Calculated properties

Crystal	Space group	Case	Method	Remark	Result	expt.
TmFePt6	P4/mmm	(112) surface	DFT (r2SCAN)	-	surface energy 1.80 J/m2	-
Sc2ZrCoPd8	P4/mmm	-	DFT (r2SCAN)	-	density 9.69 g/cm³; energy above competing phases 38 meV/atom; cohesive energy 5.05 eV/atom; states at Fermi level 0.27 per eV per atom	-
Ca2Sb2O7	Fd-3m	-	DFT (r2SCAN)	-	volume 12.6 Å³/atom	volume = 12.27 Å³/atom (diffraction)
Ag2RhSiSe5	C2/m	-	r²SCAN+rVV10	-	computed least direct gap 0.43 eV	-
Sn2RuSe6	C2/m	NSP calculation	r²SCAN+rVV10	-	density 6.23 g/cm³; cohesive energy 3.66 eV/atom; states at Fermi level 0.638 per eV per atom	-
V2AlAs3	P63/mmc	-	r²SCAN+rVV10	-	net moment 0.00 μB/atom	-
MgMnScO4	P4/nmm	-	r²SCAN+U	-	computed band gap 0.00 eV	-
HfSi3	I4/mmm	-	DFT (r2SCAN)	-	net moment 0.00 μB/atom	-
Ca5Nb3O12	P21/c	-	DFT (r2SCAN)	-	net moment 0.00 μB/atom	-
dititanium trioxide (Ti2O3)	Immm	-	DFT (r2SCAN)	-	energy of formation -3.18 eV/atom	Ti2O3 (R-3c): formation enthalpy = -1520 kJ/mol (298 K)
Cu4NiO5	C2/c	-	r²SCAN+U	-	computed least direct gap 0.75 eV	-
CaNb6Ga	Pmma	-	DFT (r2SCAN)	-	energy of formation -0.10 eV/atom	-
SrNbVO6	P212121	-	r²SCAN+rVV10	-	volume 13.1 Å³/atom	-
Ca3Mg2As2S2	R-3m	-	DFT (r2SCAN)	-	computed band gap 1.84 eV	-
Zr2MoO6	P21/c	-	DFT (r2SCAN)	-	volume 12.4 Å³/atom	-
Fe3Ni13	P-6m2	-	DFT (r2SCAN)	-	net moment 1.15 μB/atom	-
LaTaON2	Pna21	-	r²SCANh	-	energy of formation -2.26 eV/atom	-
MgNi3Pd4	P4/mmm	-	DFT (r2SCAN)	-	density 9.67 g/cm³; energy above competing phases 45 meV/atom; states at Fermi level 0.89 per eV per atom	-
Mo5NiP2	Ima2	-	r²SCAN+rVV10	-	energy of formation -0.31 eV/atom	-
CoPd3Zn4	I4/mmm	-	DFT (r2SCAN)	-	largest atomic moment 1.76 μB; magnetisation 0.00 T; size of the spin polarisation at Fermi level 0.00 %; lead of parallel spins over the best other order -35 meV per magnetic atom	-
AgSbTe3	C2/m	-	r²SCAN+rVV10	-	density 6.63 g/cm³; energy above competing phases 60 meV/atom; cohesive energy 2.73 eV/atom; states at Fermi level 0.11 per eV per atom	-
B2CO	Amm2	-	DFT (r2SCAN)	-	density 2.84 g/cm³; energy above competing phases 138 meV/atom; cohesive energy 6.70 eV/atom	-
BaMgTe2	Pnma	-	r²SCAN+rVV10	-	volume 34.8 Å³/atom	-
FeCoAu2	P4/nmm	-	DFT (r2SCAN)	the magnetic order is undecided	net moment 1.21 μB/atom	-